Si7C (Amm2), +1.12% shear strain between [100] and [001] / DFT (r2SCAN) / DOS within ~0.2 eV of EF: 0.061 states/eV per atom / energy relative to the unstrained structure: 0.589 meV atom⁻¹ / shearing stress: 0.949 GPa
Ni2CuIn (P4/mmm) / revTPSS / DOS within ~0.2 eV of EF: 0.362 states/eV per atom / average vF: 4.337 10⁵ m/s
MoVC2 (#160) / BLYP / DOS within ~0.2 eV of EF: 0.548 states/eV per atom / average vF: 3.332 10⁵ m/s
ZnTi4 (#139), biaxially strained by +2.4% in the (100) plane / r2SCAN+D3(BJ)-ATM / DOS within ~0.2 eV of EF: 1.167 states/eV per atom / energy relative to the unstrained structure: 11.20 meV atom⁻¹ / average in-plane stress (tensile positive): 4.636 GPa
L12 Ir3Nb, +3% strain along the [110] axis, no transverse cell relaxation / DFT (LDA) / DOS within ~0.2 eV of EF: 0.420 states/eV per atom / average vF: 5.978 10⁵ m/s / energy relative to the unstrained structure: 26.66 meV atom⁻¹ / uniaxial stress σ (positive in tension): 18.43 GPa
MoV4C4 (#87) / DFT (r2SCAN) / DOS within ~0.2 eV of EF: 0.481 states/eV per atom
Sr2PdCu (R3m), -3% biaxial strain in the (11-20) plane / AM05 / DOS within ~0.2 eV of EF: 0.650 states/eV per atom / average vF: 4.612 10⁵ m/s
δ′-niobium nitride, -1.6% [0001] uniaxial strain / DFT (r2SCAN) / DOS within ~0.2 eV of EF: 0.186 states/eV per atom / average vF: 4.818 10⁵ m/s / polarization-averaged intraband plasma energy: 3.341 eV / unscreened plasma energy in the basal plane: 3.130 eV / c-axis unscreened plasma energy: 3.726 eV / (ρλ)_avg over directions: 22.70 10⁻¹⁶ Ω m² [experiment: NbN (Fm-3m): plasma energy 8.89 eV (film, Drude-Lorentz fit to a published dielectric function), plasma energy 10.6 eV (film, ellipsometry), plasma energy 7.17 eV (film, 295 K, Drude-Lorentz fit to published optical spectra)]
L10 manganese aluminum, biaxially strained by -2.4% in the (110) plane / DFT (r2SCAN) / DOS within ~0.2 eV of EF: 0.491 states/eV per atom / average vF: 5.382 10⁵ m/s / spin polarization P close to the Fermi level: -44.25 % / highest spin magnetic moment among all atomic sites: 2.779 μ_B / energy relative to the unstrained structure: 10.12 meV atom⁻¹ / average in-plane stress (tensile positive): -5.099 GPa [experiment: unstrained MnAl (τ, P4/mmm): ordered moment 1.94 μB (for Mn)]
ZnNiPdCa2 (#44), under 20 GPa pressure / optB86b-vdW / DOS within ~0.2 eV of EF: 0.439 states/eV per atom
CoLa2Ba (#160) / rev-vdW-DF2 / DOS within ~0.2 eV of EF: 0.988 states/eV per atom / average vF: 2.819 10⁵ m/s
CuScMg (#189) / DFT (r2SCAN) / DOS within ~0.2 eV of EF: 0.846 states/eV per atom
MoGeSi (#43) / HSE03 / DOS within ~0.2 eV of EF: 0.121 states/eV per atom
ordered In0.25Ga0.5Al0.25P (#12), at the lattice parameters of InGa2AlAs4 / optB88-vdW / DOS within ~0.2 eV of EF: 0.378 states/eV per atom
WNb3Ta2 (#166) / DFT (r2SCAN) / DOS within ~0.2 eV of EF: 0.346 states/eV per atom
GaPd2AlSr (#119), at the lattice parameters of SrMgPd2Ga / DFT-PBEsol / DOS within ~0.2 eV of EF: 0.493 states/eV per atom / polarization-averaged intraband plasma energy: 5.790 eV / unscreened plasma energy in the basal plane: 6.553 eV / (ρλ)_avg over directions: 11.34 10⁻¹⁶ Ω m² / basal-plane ρλ: 8.867 10⁻¹⁶ Ω m²